Computed values

* Bi₄O₃(BO₃)₂ (P2₁/c): r2SCAN+D4 atomic volume 13.5 Å³ per atom; vs observed: volume = 13.55 Å³/atom (diffraction)
* iridium germanide (IrGe) (Pnma): PBE+D3 atomic volume 15.5 Å³ per atom; vs observed: volume = 15.37 Å³/atom (diffraction)
* La₁₀OSe₁₄ (I4₁/acd): B3LYP heat of formation -2.42 eV per atom
* hübnerite (MnWO₄): optB86b-vdW C33 268 GPa, C44 68.1 GPa, C66 43.9 GPa
* barium gadolinium indium selenide (Ba₂GdInSe₅) (Cmc2₁): GGA-PBEsol unit-cell parameter a 4.262 Å, unit-cell parameter b 18.657 Å, unit cell dimension c 13.157 Å; vs observed: a = 4.269, b = 18.79, c = 13.269 Å (153 K, diffraction, on the paper's own axes)
* yttrium aluminum oxide (YAlO₃) (Pnma): revPBE electronic dielectric constant 4.11; vs observed: electronic permittivity = 3.677 (orthorhombic distorted perovskite (Pbnm), single crystal, along a, 300 K, spectroscopic ellipsometry)
* layered perovskite Sr2RuO4 (I4/mmm): rVV10 heat of formation -2.33 eV per atom
* alpha-Bi₂Te₃: r2SCAN+rVV10, Reuss's bound, as under hydrostatic pressure B_0 28 GPa; vs observed: bulk modulus = 37.4 GPa (at room temperature)
* intermetallic HfAg (P4/nmm): revPBE unit-cell parameter a 3.464 Å, unit cell dimension c 6.716 Å
* C15 NbCr₂ (Fd3̄m): SCAN heat of formation 0.15 eV per atom; vs observed: formation enthalpy = -0.0722 eV/atom (cubic, 298 K)
* beryllium iodide (BeI₂) (I4₁/acd): r2SCAN+D4 atomic volume 34.0 Å³ per atom; vs observed: volume = 33.01 Å³/atom (diffraction)
* YAB (YAl3(BO3)4) (R32): SCAN isotropic shear modulus 92.4 GPa, orientation-averaged Young's modulus 241 GPa, isotropic Poisson's ratio 0.307, C11 426 GPa, C12 217 GPa, C13 100 GPa; vs observed: C11 = 404.7 GPa (295 K, ultrasonic pulse-echo), C12 = 211.4 GPa (295 K, ultrasonic pulse-echo), C13 = 97.5 GPa (295 K, ultrasonic pulse-echo)
* MoF5 (C2/m): MS2 unit-cell parameter a 9.851 Å, unit-cell parameter b 14.401 Å, unit cell dimension c 5.606 Å, lattice parameter β 91.97 degrees; vs observed: a = 9.472, b = 14.12, c = 5.086 Å (single crystal, 100 K, single-crystal XRD, on the paper's own axes)
* Bi₃O₄Cl (C2/c): revPBE+D3 heat of formation -1.26 eV per atom
* yttrium gold germanide (YAuGe) (P6₃mc): revPBE unit-cell parameter a 4.495 Å, unit cell dimension c 7.423 Å; vs observed: a = 4.41, c = 7.309 Å (diffraction)
* T′-Nd2CuO4 (I4/mmm): HSEsol (remark: 4f levels left out) calculated minimum direct energy gap 2.70 eV